DFT results

AlB2-type VB2 (P6/mmm), (11-20) surface, 4.5 Å film; DFT (PBE); computed band gap 0.0 eV [experimental value: bulk VB2 (P6/mmm): band gap 0 eV (a metal, no gap)]
alpha-quartz GeO2 (P3221); HSE06@PBE; computed band gap 5.0 eV [experimental value: band gap 6.6 eV (hexagonal, quartz type)]
hexagonal WSi2 (P6222), (0001) surface, 11.1 Å film; HSE06 hybrid DFT; computed band gap 0.0 eV [experimental value: WSi2 (hexagonal, P6222): band gap 0.4 eV (film, from temperature dependence of resistivity, resistivity versus temperature)]
InGaAlN3 (Cm), (010) surface, 14.7 Å film; DFT (PBE); computed band gap 1.3 eV
PtPdSi2 (Pmn21), (010) surface, 16.6 Å film; r2SCAN meta-GGA; computed band gap 0.0 eV
PbMg5S2Se4 (Cm); B3LYP; computed band gap 2.7 eV
Mg4ZnO5 (C2/m), (100) surface, 4.3 Å film; DFT (PBEsol); computed band gap 0.6 eV
ordered Ta0.5Nb0.5MoAs4 (P1); DFT (PBE); computed band gap 0.0 eV
V2MnFe (P4/mmm), (110) surface, 6.0 Å film; BLYP (remark: doubtful); computed band gap 0.0 eV
NbW2Si6 (Fmmm); DFT (PBEsol); computed band gap 0.0 eV
In2AlAs2Sb (Imm2); HSE06 hybrid DFT; computed band gap 0.7 eV
BN (P-6m2); DFT-LDA; computed band gap 4.2 eV [experimental value: optical gap 6.04 eV (deep-UV cryogenic micro-photoluminescence of the exciton)]
ordered Hf0.5Zr0.5O2 (Pc), (0 1 0) surface, 10.1 Å film; DFT-LDA; computed band gap 3.3 eV
MoGeSi (Pmn21), (1 0 0) surface, 5.1 Å film; DFT-LDA; computed band gap 0.0 eV
CrPS4, sheet; HSE06 hybrid DFT; computed band gap 2.4 eV
NaPH6 (R-3m); HSE06 hybrid DFT; computed band gap 1.4 eV
In2AlGaAsSb3 (Amm2); PBE+D3(BJ); computed band gap 0.0 eV
fluorite-type CoSi2 (Fm-3m), (1 1 0) surface, 7.5 Å film; PW91; computed band gap 0.0 eV
ordered Cd0.5Zn0.5S (P3m1); HSE06@PBE; computed band gap 2.3 eV
NbPSe (C2/m); DFT (PBE); computed band gap 0.0 eV
ordered Mg2Si0.5Ge0.5 (P4/mmm); HSEsol; computed band gap 0.4 eV
WZ AlAs; HSE06@PBE; computed band gap 2.4 eV [experimental value: AlAs (F-43m): band gap 2.16 eV (298 K)]
In2GaAsP2 (Cc), (0 1 0) surface, 18.5 Å film; HSEsol; computed band gap 1.6 eV
GaBP2 (P3m1), (11-20) surface, 5.3 Å film; HSE06@PBE; computed band gap 0.8 eV